* Ce2Cl3Br3 (Pm, monoclinic), -3.6% uniaxial deformation along [010]: PBE+D3 largest local spin magnetic moment μ_spin 0.951 μB
* rock salt NbN: PW91 average volume per atom 11 Å^3/atom; vs measured: volume = 10.52 Å³/atom (diffraction)
* NiAs-type BiPt (P63/mmc, hexagonal): DFT (PBEsol) average volume per atom 23 Å^3/atom; vs measured: volume = 22.13 Å³/atom (diffraction)
* AlHf (P-6m2, hexagonal), under uniaxial strain of +2% in the [1-100] direction, other dimensions fixed: DFT (PBE) calculated bandgap 0.0 eV
* SnGaSr (P63/mmc, hexagonal): DFT (PBEsol) E_f -0.6 eV atom⁻¹
* Te3MoO12 (R-3, rhombohedral), ε_biax = -0.5% in the (0001) plane: DFT (PBE) average volume per atom 13 Å^3/atom
* zinc blende InN: hybrid DFT (HSE06) calculated lowest direct bandgap 0.225 eV; vs measured: band gap = 0.61 eV (zincblende, direct)
* MoO3, two-dimensional crystal: hybrid DFT (HSE06) electron affinity (EA) 6.7 eV
* HfTe2, sheet: DFT (LDA) DOS within ~0.2 eV of EF 0.311 states/eV per atom
* ZnGeSe2, sheet: DFT (PBEsol) mean NN distance 2.459 Å, thickness between the outermost atoms 4.520 Å, lattice parameter a 3.889 Å, mean Zn-site bond distance (CN = 4) 2.397 Å
* CrTiPb2O6 (P4/mmm, tetragonal): TPSS magnetic moment per atom 0.2 Bohr magnetons per atom
* GeSiN2O (Cm, monoclinic), ε_biax = -0.75% in the (100) plane: PET-MAD-S 1.6 (machine-learned potential) average volume per atom 13 Å^3/atom
* PbSiAs2 (R3m, rhombohedral): rev-vdW-DF2 average volume per atom 29 Å^3/atom
* SiO2 (Fd-3m, cubic), ε_biax = -0.5% in the (111) plane: non-SCC DFTB (tight binding) ΔE vs. the undeformed cell 0.752 meV per atom, mean in-plane stress σ∥ (positive = tensile) -1.489 GPa
* PdWGe2 (P21, monoclinic): DFT (LDA) E_f -0.1 eV atom⁻¹
* Sn4Cu3Au (P2/m, monoclinic): SevenNet-0 (machine-learned potential) GH 16.43 GPa, Hill Young's modulus EH 46.17 GPa